1. SrRuO₃ in Cmcm, #63: MS2 (remark: doubtful: it includes the strain energy of another functional's geometry) E_form -1.9 eV per atom
2. Mg₂Zn₃O₅ in Imm2, #44, +1% uniaxial strain along [100]: PBE+D3(BJ) average electron effective mass 0.25 m₀
3. In₂CS in R3m, #160: DFT-PBE (remark: without LO-TO splitting) top zone-centre optical mode 508 cm-1
4. LiNbO3-type LiTaO₃, +2.4% biaxial strain in the (11-20) plane: DFT-PBEsol strain energy E_s 10.12 meV atom⁻¹, mean in-plane stress (negative in compression) 6.372 GPa
5. Ni2AuAg in P2/m: revPBE calculated E_g 0.0 eV
6. rocksalt YSb: DFT-PBEsol atomic volume 29 Å³ per atom; vs experimental value: volume = 29.28 Å³/atom (diffraction)
7. BaMgF4 in R-3m: SevenNet-0 (machine-learned potential) atomic volume 15 Å³ per atom; vs experimental value: BaMgF4 (Cmc21): volume = 14.53 Å³/atom (250 K, diffraction)
8. Ga₇PAs₆ in R3m, #160: DFT-PBE E_form -0.4 eV per atom
9. Sr₂NbTiO₆ in P4/mmm, #123, at 8 GPa: optB86b-vdW DOS within ~0.2 eV of E_F 0.183 states/eV per atom
10. β-quartz GeO₂: PBE+D3(BJ) calculated E_g 3.0 eV; vs experimental value: GeO2 (rutile, P42/mnm): band gap = 4.6 eV (single crystal, spectroscopic ellipsometry)
11. Cu₄In₃ScO₈ in C2/m, #12: MACE-MPA-0+D3(BJ) (machine-learned potential) (remark: without LO-TO splitting) top zone-centre optical mode 643 cm-1
12. Li₅Cl₄Br in Immm, #71, -1.2% biaxial strain in the (010) plane: CHGNet 0.3.0+D3(BJ) (machine-learned potential) strain energy E_s 1.217 meV atom⁻¹, mean in-plane stress (negative in compression) -0.955 GPa
13. In3P2As in Cc: HSE06@PBE calculated min. direct gap 0.960 eV
14. AuHgH₃ in Pm3̄m, #221: DFT-PBEsol atomic volume 11 Å³ per atom
15. PbZrO₃ in I4/mcm, #140: WC m_h* (harmonic average over directions) 0.793 m₀
16. YLuTa2O8 in C2, +2% uniaxial strain along [010]: DFT (r2SCAN) atomic volume 12 Å³ per atom
17. Ba₂YGaS₅ in Cmc2₁, #36, -1.5% biaxial strain in the (010) plane: MACE-MPA-0+D3(BJ) (machine-learned potential) atomic volume 26 Å³ per atom
18. Ga2NAs in R3m, +1.5% shear strain between [11-20] and [0001]: MACE-MPA-0 (machine-learned potential) strain energy E_s 0.386 meV atom⁻¹, τ_shear 0.475 GPa
19. PbMgSSe in P4/mmm, #123: DFT-PBEsol E_form -0.8 eV per atom
20. Cd₃ZnSe₄ in Pm, #6, at 8 GPa: DFT (LDA) softest optical mode frequency at q = 0 (negative if unstable) -29.32 cm-1
21. WMo₇ in P2/m, #10: EAM (force field) (remark: without LO-TO splitting) top zone-centre optical mode 287 cm-1
22. TiWAl₂ in Cmmm, #65: DFT-PBEsol atomic volume 15 Å³ per atom
23. SrHCl in P4/nmm, #129: PBE+D3(BJ) theoretical density 3.584 g cm⁻³, mean NN distance 2.667 angstrom, unit cell dimension a 4.078 angstrom, c lattice constant 6.912 angstrom, average Cl-site bond length (8 nearest neighbors) 3.107 angstrom; vs experimental value: density = 3.52 g/cm³ (PbFCl type), a = 4.105 Å (powder, Guinier X-ray diffraction)
24. Ba2TiPbO6 in P4/mmm: SevenNet-0 (machine-learned potential) G_Hill 74.48 GPa, Young's modulus (Voigt–Reuss–Hill average) 185.4 GPa, elastic tensor component C11 224.1 GPa, elastic tensor component C12 74.61 GPa, elastic tensor component C13 69.47 GPa, elastic tensor component C33 215.8 GPa